Calculated properties

tetragonal Y2AuBi (I4/mmm, #139); r2SCAN; theoretical density 9.37 g/cm3; energy relative to competing phases 297 meV/atom; cohesive energy E_c 4.23 eV atom⁻¹; electronic DOS g(E_F) 0.75 per eV per atom
tetragonal EuHCl (europium hydride chloride) (P4/nmm, #129); the free ion's multiplets; effective magnetic moment of the free f ion at 300 K 7.9 μB
orthorhombic PON (phosphoryl nitride) (Pmn21, #31); r2SCAN; cell volume per atom 9.6 A^3/atom
rhombohedral Si2BON3 (R32, #155); r2SCAN; volumetric elastic modulus 205 GPa; shear modulus G 82 GPa; Young's modulus of elasticity 218 GPa
monoclinic LiVO2 (Cm, #8), no spin; r2SCAN; formation energy per atom -2.51 eV atom⁻¹
monoclinic BaMgAs2S5 (C2, #5); HSE06; theoretical E_g^dir 3.36 eV
trigonal KCo2ScS4 (P-3m1, #164); r2SCAN; largest local moment 2.29 μB; volume magnetization μ_0M 0.00 T; magnetic energy difference ΔE = E_other − E_FM (lowest-energy other order) -87 meV per magnetic atom
cubic Gd2CuZn (Fm-3m, #225); PBE; cell volume per atom 22.7 A^3/atom
rock-salt RbF (Fm-3m); r2SCAN+U+rVV10; formation energy per atom -2.90 eV atom⁻¹ [experiment: formation enthalpy = -557.7 kJ/mol (B1, 298.15 K)]
B2 YAu (Pm-3m), (111) surface; r2SCAN; workfunction 3.02 eV
monoclinic Sc2InCl5F2 (C2/m, #12); a learned potential, which relaxed it where DFT didn't; volume from machine-learning force field relaxation without DFT refinement 23.49 A^3/atom; formation energy ΔE_f predicted by a machine-learned interatomic potential (MLIP) for its own relaxed structure -2.616 eV atom⁻¹; energy above the convex hull after relaxation with a machine-learned potential alone 29 meV/atom
tetragonal CaZnH4 (I-42m, #121); AFQMC on cohesion (against r2SCAN); cohesive energy correction ΔE_coh from AFQMC -0.08 eV atom⁻¹
KLa2GaS5 (I4/mcm); HSE06; theoretical E_g 1.92 eV
trigonal LaGaTeO6 (P312, #149); HSE06; formation energy per atom -2.11 eV atom⁻¹
monoclinic LiSi2BO6 (C2, #5); HSE06; theoretical E_g^dir 7.29 eV
rhombohedral Sr2Pd9Al8 (R-3m, #166); PBE; net magnetic moment μ 0.00 μB per atom
cubic CaCr2O4 (calcium chromite) (Fd-3m, #227); r2SCAN+U; theoretical density 4.21 g/cm3; energy relative to competing phases 57 meV/atom [experiment: CaCr2O4 (phase not stated): density = 4.8 g/cm³ (pycnometry)]
tetragonal Cs2Ca(O2)2 (I41/amd, #141); r2SCAN; formation energy per atom -1.45 eV atom⁻¹
tetragonal LaNdSiS (I-4m2, #119); r2SCAN+rVV10; cell volume per atom 26.8 A^3/atom
RbSeBr3 (P21/m); HSE06; theoretical E_g^dir 2.81 eV
half-Heusler magnesium silver antimonide; PBE; cell volume per atom 25.2 A^3/atom [experiment: MgAgSb (I-4c2): volume = 22.27 Å³/atom (diffraction)]
BaMn5O6 (P31m); r2SCAN+U; largest local moment 4.00 μB; volume magnetization μ_0M 0.00 T; magnetic energy difference ΔE = E_other − E_FM (lowest-energy other order) -108.3 meV per magnetic atom
hexagonal ScFe3C2 (P6/mmm, #191); r2SCAN; theoretical density 6.69 g/cm3; energy relative to competing phases 247 meV/atom; cohesive energy E_c 5.52 eV atom⁻¹; electronic DOS g(E_F) 0.43 per eV per atom
tetragonal TaV2Si (P42/mmc, #131); r2SCAN; theoretical density 9.06 g/cm3; cohesive energy E_c 5.86 eV atom⁻¹; electronic DOS g(E_F) 1.10 per eV per atom
wolframite InTaO4 (P2/c); PBE; net magnetic moment μ 0.00 μB per atom
rhombohedral Ba2CaBiO6 (R-3, #148); PBE; formation energy per atom -2.04 eV atom⁻¹
orthorhombic Cu2SiS3 (Cmc21, #36); HSE06; cell volume per atom 17.9 A^3/atom
CoO (C2/m); r2SCAN+U+rVV10; theoretical E_g 1.57 eV
wurtzite zinc monosulfide; r2SCAN; bulk modulus K 78 GPa [experiment: bulk modulus = 76.4 GPa (single crystal)]
NaCrTiO4 (P21/m); r2SCAN; formation energy per atom -2.73 eV atom⁻¹
tetragonal YNpN2 (P4/nmm, #129); r2SCAN (remark: the magnetic order is undecided); largest local moment 2.96 μB; volume magnetization μ_0M 0.69 T; absolute value of the spin polarization at E_F 50 %; magnetic energy difference ΔE = E_other − E_FM (lowest-energy other order) 0.0 meV per magnetic atom
Cs3Sn2O3Br (P-3m1); HSE06; theoretical E_g^dir 2.91 eV